DFT results

| compound | space group | case | method | remark | result | measured |
|---|---|---|---|---|---|---|
| orthorhombic Hf4LiCu | Cmmm, No. 65 | - | GGA-PBEsol | - | atomic volume 18.5 Å^3/atom | - |
| trigonal BaSn2Te3 | P-3m1, No. 164 | - | PET-OMAD-S (machine-learned potential) | - | atomic volume 34.9 Å^3/atom | - |
| tetragonal SrAg3Ga | I4mm, No. 107 | - | optB86b-vdW | - | N(E) within ~0.2 eV of EF 0.473 states/eV per atom | - |
| Pb2MgSSe2 | Imm2 | - | TM | - | atomic volume 25.1 Å^3/atom | - |
| tetragonal Bi2O2Se (bismuth oxyselenide) | I4/mmm, No. 139 | +1% uniaxial strain along [100] | r2SCAN+D3(BJ) | - | atomic volume 18.4 Å^3/atom | unstrained Bi2O2Se (I4/mmm): volume = 18.49 Å³/atom (diffraction) |
| hexagonal HfPtZn4 | P6/mmm, No. 191 | - | MACE-MPA-0 (machine-learned potential) | - | elastic stiffness c44 31.93 GPa; Poisson's ratio (Voigt–Reuss–Hill average) 0.336; longitudinal wave speed cL in a polycrystal 4.075 km/s; polycrystalline shear wave velocity 2.024 km/s; Debye temperature (elastic) 271.0 K | - |
| cubic RbTaF6 (rubidium hexafluorotantalate(V)) | Fm-3m, No. 225 | -1% uniaxial strain along [001] | SG4 | - | energy relative to the unstrained structure 0.576 meV per atom; uniaxial stress σ (positive in tension) -0.342 GPa | - |
| LaAuAl | P-62m | - | HSE | - | N(E) within ~0.2 eV of EF 0.364 states/eV per atom | - |
| tetragonal MgAlGaSnAs4 | I-4, No. 82 | - | r2SCAN+D3(BJ) | - | conduction-band effective mass 0.10 m0 | - |
| trigonal K3YNb2O8 | P-3m1, No. 164 | - | HSE | - | calculated energy gap 5.94 eV | - |
| Cs4Mg2SnSi | Amm2 | - | PET-OMat-S (machine-learned potential) | - | lowest q = 0 optical phonon frequency ν_opt (minus sign if imaginary) 31.37 1/cm | - |
| tetragonal LaAgF4 | P4/mmm, No. 123 | - | r²SCAN | - | strong optical absorption onset E_onset at 10 μm⁻¹ 6.433 eV; 589 nm reflectivity 5.701 %; refractive index n (λ = 589 nm) 1.627; optical constant k at λ = 589 nm 0.000; refractive index n (λ = 193 nm) 1.879; optical constant k at λ = 193 nm 0.148 | - |
| tetragonal LaInO | P4/nmm, No. 129 | - | rMS-RPBEl | - | enthalpy of formation -2.06 eV/atom | - |
| hexagonal TiRuWN3 | P-6, No. 174 | - | MACE-MPA-0 (machine-learned potential) | - | elastic stiffness c44 75.10 GPa; Poisson's ratio (Voigt–Reuss–Hill average) 0.310 | - |
| MnCr2S4 | P-1 | - | HSE | doubtful | enthalpy of formation -1.10 eV/atom | - |
| orthorhombic ordered InP0.2As0.4Sb0.4 | Imm2, No. 44 | - | PET-OMat-S (machine-learned potential) | without LO-TO splitting | highest Γ-point phonon frequency 287 1/cm | - |
| monoclinic TiNbSi2 | C2/m, No. 12 | - | PET-MAD-S 1.6 (machine-learned potential) | - | enthalpy of formation -0.42 eV/atom | - |
| rhombohedral K2BaSnI6 | R3, No. 146 | - | r²SCAN | doubtful | hole effective mass (harmonic mean over directions) 1.612 m0 | - |
| tetragonal RhIr4Al5 | P4/mmm, No. 123 | - | GGA-PBEsol | - | atomic volume 13.3 Å^3/atom | - |
| monoclinic Cu2CdGeSSe3 | Cm, No. 8 | at 3 GPa | HSE12s | - | calculated minimum direct band gap 1.369 eV | - |
| tetragonal PtZnAu2 | I4/mmm, No. 139 | - | PET-OMAD-S (machine-learned potential) | - | atomic volume 15.6 Å^3/atom | - |
| VCrIr3Mn3 | P-6m2 | +2% uniaxial strain along [11-20] | GGA-PBEsol | - | lattice constant a 5.247 Å; lattice constant c 4.098 Å; crystal density 14.17 g cm⁻³; mean nearest-neighbour distance 2.525 Å; minimum first-shell distance around Cr 2.499 Å; d_max from Cr to its first coordination shell 2.676 Å | - |
| PbSiN2 | I-42d | - | GGA-PBEsol | - | atomic volume 13.5 Å^3/atom | - |
| GeSi3 | Cmcm | -0.75% biaxial strain in the (001) plane | GGA-PBEsol | - | calculated energy gap 0.33 eV | - |
| InAl3N2As2 | Cm | on the lattice of GaAl3N2As2 | r²SCAN | - | mean nearest-neighbour distance 2.096 Å | - |
| Fe3Pt3Sb2As | P-6 | on the lattice of Fe3Ni3Sb2As | GGA-PBEsol | - | N(E) within ~0.2 eV of EF 0.744 states/eV per atom; electron spin polarization in an energy window around EF -50.63 %; highest spin magnetic moment among all atomic sites 2.101 Bohr magnetons | - |
| rhombohedral Sn2AsTe | R-3m, No. 166 | - | r²SCAN | - | ρab (phonon-limited, 300 K) 39.03 μΩ·cm; c-axis ρe-ph at 300 K 50.67 μΩ·cm; λep 1.353; electronic mean free path ℓ at 300 K 2.866 nm | - |
| tetragonal MgFePt2 | P4/mmm, No. 123 | - | r²SCAN | - | lattice constant a 2.853 Å; lattice constant c 7.231 Å; crystal density 13.27 g cm⁻³; mean nearest-neighbour distance 2.682 Å; mean separation ⟨d⟩ between iron and its 12 closest neighbors 2.721 Å | - |
| cubic Na2AuCl | Fm-3m, No. 225 | - | HSEsol | - | lowest q = 0 optical phonon frequency ν_opt (minus sign if imaginary) 72.98 1/cm | - |
| Zr2HgN | Cmcm | - | optB88-vdW | - | N(E) within ~0.2 eV of EF 0.544 states/eV per atom | - |
| hexagonal Mg3Y3CuSi2 | P-62m, No. 189 | - | rSCAN | doubtful: it includes the strain energy of another functional's geometry | enthalpy of formation -0.59 eV/atom | - |
| Au2Hg2Sc2TeS5 | P1 | - | r2SCAN+SOC | doubtful | hole effective mass (harmonic mean over directions) 1.137 m0 | - |